formula	space group	system	theory	result	measured
ordered Co2FeAl0.5Ga0.5	P4/mmm, No. 123	1 + 1 superlattice	PET-OMat-S (machine-learned potential)	formation energy -0.29 eV/atom	-
Ag4AuPt	P-3m1, No. 164	2 + 2 superlattice	PET-MAD-S 1.6 (machine-learned potential)	formation energy -0.03 eV/atom	-
CoIr2Mn	P4/mmm, No. 123	-	HISS	net magnetization 1.31 μ_B/atom	-
AlCdGaTi	Pmmm, No. 47	3 + 3 superlattice	MACE-MPA-0 (machine-learned potential)	bulk elastic modulus 99 GPa	-
Ba4ZnCd	P4/nmm	2 + 2 superlattice	PET-OMAD-S (machine-learned potential)	volume per atom 42.0 Å^3/atom	-
V3WZr2	R-3m, No. 166	-	r2SCAN+rVV10	volume per atom 16.8 Å^3/atom	-
Ag2LiSb2Yb	P-3m1, No. 164	-	LAK	electronic DOS in a window of about ±0.4 eV centered on the Fermi energy 0.108 states/eV per atom	-
AgAuO4P2	Pm, No. 6	2 + 2 superlattice	HSE06+D3	calculated band-gap energy 0.96 eV	-
Ag2CdPdY4	P4/nmm, No. 129	2 + 2 superlattice	r²SCAN	formation energy -0.50 eV/atom	-
ordered TaAs0.5P0.5	Pmm2, No. 25	2 + 2 superlattice	HSE	calculated band-gap energy 0.00 eV	-
GaKS2	C2, No. 5	-	GGA-PBEsol	effective mass of electrons 0.35 m_0	-
GeSbTi6	C2/m, No. 12	2 + 2 superlattice	WC	electronic DOS in a window of about ±0.4 eV centered on the Fermi energy 1.024 states/eV per atom	-
AgMgSr2	P2_1/m, No. 11	-	GGA-PBEsol	formation energy -0.14 eV/atom	-
BrClH2O2Sr2	P3m1, No. 156	-	SCAN	effective mass of electrons 0.39 m_0	-
ordered K0.5Na0.5CuTe0.5Se0.5	P3m1, No. 156	1 + 1 superlattice	LC-ωPBE	volume per atom 23.6 Å^3/atom	-
Al2CdY3	P4/mmm, No. 123	-	PET-OMat-S (machine-learned potential)	bulk elastic modulus 61 GPa	-
AuPt4Ru	Amm2, No. 38	-	PET-OMat-S (machine-learned potential)	volume per atom 15.7 Å^3/atom	-
BaNiPdGa	P21/m	2 + 2 superlattice	r²SCAN	formation energy -0.51 eV/atom	-
MoNi4V	Pmmm, No. 47	1 + 1 superlattice	PET-OMat-S (machine-learned potential)	formation energy -0.16 eV/atom	-
L12 AgPt3	-	-	WC	electronic DOS in a window of about ±0.4 eV centered on the Fermi energy 0.906 states/eV per atom	-
ordered K0.5Rb0.5CuC2	P4/mmm, No. 123	1 + 1 superlattice	HSE	density 2.537 g/cm^3; mean nearest-neighbour distance 1.887 Å; a-axis lattice constant 4.449 Å; unit-cell parameter c 9.910 Å; average distance from Rb to its 8 nearest neighbors 3.207 Å; average distance from K to its 8 nearest neighbors 3.207 Å	-
Ca2CdGa6Li	P-4m2, No. 115	1 + 1 superlattice	PET-MAD-S 1.6 (machine-learned potential)	volume per atom 20.1 Å^3/atom	-
Ag5Au5Pt2	Pmma, No. 51	2 + 2 superlattice	GGA-PBEsol	electronic DOS in a window of about ±0.4 eV centered on the Fermi energy 0.381 states/eV per atom	-
AgCuO3	C2, No. 5	1 + 1 superlattice	r²SCAN	effective mass of electrons 1.23 m_0	-
Ni2Rh4TaW	Amm2, No. 38	1 + 1 superlattice	PET-OMat-S (machine-learned potential)	shear modulus (VRH average) 115.4 GPa; VRH Young's modulus 300.5 GPa; highest Γ-point phonon frequency of the simulation cell 270.4 cm-1; Poisson's ratio (Voigt–Reuss–Hill average) 0.302; speed of sound (longitudinal, polycrystalline) 5.508 km s⁻¹; transverse elastic wave velocity in the polycrystal 2.931 km s⁻¹	-
ordered Hf0.5Zr0.5O2	P2_1, No. 4	2 + 2 superlattice	HSE	average distance from Hf to its 7 nearest neighbors 2.156 Å; average distance from Zr to its 7 nearest neighbors 2.167 Å	-
HfPdSi	Pnma, No. 62	-	TPSS	calculated band-gap energy 0.00 eV	-
AlAg	P-6m2	1 + 1 superlattice	HISS	volume per atom 16.6 Å^3/atom	AlAg (R-3m): volume = 17.18 Å³/atom (diffraction)
V2AlC MAX phase	P63/mmc	-	DFT-LDA	electronic DOS in a window of about ±0.4 eV centered on the Fermi energy 0.556 states/eV per atom	-
BaGaHSn	P3m1, No. 156	-	TASK	effective mass of electrons 0.05 m_0	-
CuMnNaSeTe	P3m1, No. 156	2 + 2 superlattice	GGA-PBEsol	formation energy -0.38 eV/atom	-
SSeTa	P3m1, No. 156	3 + 3 superlattice	r2SCAN+D3(BJ)	volume per atom 20.7 Å^3/atom	-